DFT results

Within r2SCAN+rVV10, delafossite CuGaO2 (space group R-3m) is found to have a K0 of 179 GPa. In experiments on CuGaO2 (R-3m), the bulk modulus is 202 GPa (delafossite, powder). Within G0W0 from r2SCAN, B6C2F12 (space group R-3, no. 148) is found to have a calculated Eg^dir (G0W0+SOC) of 11.17 eV and a calculated offset of the smallest direct gap above the band gap in G0W0 with SOC of 0.06 eV. Within DFT-r2SCAN, the barium niobium oxide Ba3Nb2O8 (space group C2/m, no. 12) is found to have a magnetic moment per atom of 0.0 μ_B/atom. Within r2SCAN+rVV10, KAlSiSe4 (space group I222, no. 23) is found to have a volume of 29 Å³/atom. the cadmium scandium oxide Cd2Sc2O5 (space group Pmn2_1, no. 31) was studied in DFT-r2SCAN, where its magnetic moment per atom equals 0.0 μ_B/atom. the manganese iron boride MnFeB (space group P6_3mc, no. 186) was studied in DFT-PBEsol, where its magnetic moment per atom equals 0.0 μ_B/atom. Mg2Ga2O3 (space group P2/m) was studied in PET-MAD, harmonic, on a structure that the potential relaxed and DFT didn't, where its lowest Γ-point optical phonon frequency from a machine-learned potential (negative if imaginary) equals 28 1/cm, its ML-potential frequency of the top Gamma-point phonon excluding the LO shift equals 759 1/cm, its lowest vibrational wavenumber among modes that double the unit cell (machine-learned force field, negative when imaginary) equals -12 1/cm, its frequency of the most unstable phonon mode with a machine-learned interatomic potential (negative, or 0 if all modes are stable) equals -17 1/cm and its highest phonon frequency from a machine-learned interatomic potential equals 772 1/cm. Within r2SCAN+rVV10, Ir2WTe6 (space group Cm) is found to have a mass per unit volume of 9.71 g cm⁻³, an energy above the convex hull of competing phases of 77 meV atom⁻¹, a cohesive energy of 4.48 eV/atom and a total DOS at the Fermi energy of 0.24 per eV per atom. TcClF3 (space group P4_2/mnm, no. 136) was studied in r2SCAN+rVV10, where its magnetic moment per atom equals 0.0 μ_B/atom. LaMnF6 (space group P-1) was studied in r2SCAN+U, where its E_form equals -3.6 eV/atom. Within DFT-r2SCAN, the zirconium niobium molybdenum nitride ZrNbMoN5 (space group P-1, no. 2) (treated as non-magnetic) is found to have a mass per unit volume of 5.47 g cm⁻³ and a cohesive energy of 6.14 eV/atom. the manganese iron fluoride Mn2FeF6 (space group P4_2/mnm, no. 136) was studied in DFT-r2SCAN, where its magnetic moment per atom equals 0.0 μ_B/atom. Within DFT (HSE06), Cu2Cd3O5 (space group C2/c) is found to have a HSE06 band gap before the G0W0 quasiparticle correction of 1.04 eV. Within DFT-r2SCAN, the titanium chromium boride TiCrB4 (space group R-3m, no. 166) is found to have a mass per unit volume of 4.83 g cm⁻³, a cohesive energy of 6.19 eV/atom and a total DOS at the Fermi energy of 0.275 per eV per atom. Within DFT-r2SCAN, a (001)-oriented surface of Ba3Sr6La6Al6Re4O35 (space group C2/m, no. 12) (remark: may be polar) is found to have a surface energy γ of 1.5 J m⁻². Within DFT-r2SCAN, the platinum carbide Pt3C (space group Pnma, no. 62) is found to have a mass per unit volume of 17.76 g cm⁻³, an energy above the convex hull of competing phases of 332 meV atom⁻¹, a cohesive energy of 5.83 eV/atom and a total DOS at the Fermi energy of 0.32 per eV per atom. Within DFT-r2SCAN, the vanadium copper silicide VCuSi (space group Pnma, no. 62) is found to have a largest site-resolved magnetic moment of 0.81 Bohr magnetons, a volume magnetization μ0M of 0.00 T, a spin polarization ratio at the Fermi energy (absolute value) of 0.00 % and a lowest energy among non-FM spin configurations, referenced to FM of -8 meV per magnetic atom. Within r2SCAN+U, the magnesium nickel cobalt oxide MgNiCo3O8 (space group R-3m, no. 166) (remark: the magnetic order is undecided) is found to have a largest site-resolved magnetic moment of 1.66 Bohr magnetons, a volume magnetization μ0M of 0.09 T and a lowest energy among non-FM spin configurations, referenced to FM of -28 meV per magnetic atom. In2VAsSe6 (space group Pm) was studied in r2SCAN+rVV10, where its E_form equals -0.6 eV/atom. P4S10 (space group R3) was studied in r2SCAN+D4, where its calculated minimum direct band gap equals 2.99 eV. Within r2SCAN+U+rVV10, cubic perovskite thallium manganese trichloride is found to have a calculated electronic band gap of 4.2 eV. Within r2SCAN+rVV10, the silver scandium zirconium telluride Ag3ScZrTe5 (space group P2_1/m, no. 11) is found to have a mass per unit volume of 6.93 g cm⁻³, an energy above the convex hull of competing phases of 22 meV atom⁻¹ and a cohesive energy of 3.91 eV/atom. Within DFT-r2SCAN, the strontium chromium titanium oxide SrCrTiO6 (space group P-1, no. 2) is found to have an E_form of -2.8 eV/atom. the calcium magnesium iodide Ca2MgI6 (space group P-31m, no. 162) was studied in DFT-r2SCAN, where its shear elastic modulus equals 12 GPa and its E-modulus equals 32 GPa. the cesium rubidium telluride CsRb5Te3 (space group Pnma, no. 62) was studied in DFT-PBEsol, where its magnetic moment per atom equals 0.0 μ_B/atom. Within DFT-r2SCAN, the copper vanadium selenide CuV2Se4 (space group Fd-3m, no. 227) is found to have a volume of 20 Å³/atom. Within r2SCAN+rVV10, the zinc aluminum tin oxide ZnAl2SnO6 (space group P-3m1, no. 164) is found to have an E_form of -2.4 eV/atom. Ti5CO5 (space group C2/m, no. 12) was studied in r2SCAN+rVV10, where its mass per unit volume equals 4.95 g cm⁻³, its cohesive energy equals 6.94 eV/atom and its total DOS at the Fermi energy equals 0.411 per eV per atom. Within DFT-r2SCAN, the Co-Al compound Co3Al (space group P4/mmm, no. 123) is found to have an E_form of -0.2 eV/atom. the cobalt silicide Co8Si (space group I4/mmm, no. 139) was studied in DFT-r2SCAN, where its largest site-resolved magnetic moment equals 1.86 Bohr magnetons, its volume magnetization μ0M equals 1.66 T, its spin polarization ratio at the Fermi energy (absolute value) equals 53 % and its lowest energy among non-FM spin configurations, referenced to FM equals 131 meV per magnetic atom. Within DFT-r2SCAN, SiP2O7 (silicon diphosphate) (space group Pa-3, no. 205) is found to have a shear elastic modulus of 75 GPa and an E-modulus of 192 GPa. the Hf-Zn compound HfZn3 (space group Cmcm, no. 63) was studied in DFT-r2SCAN, where its volume equals 16 Å³/atom.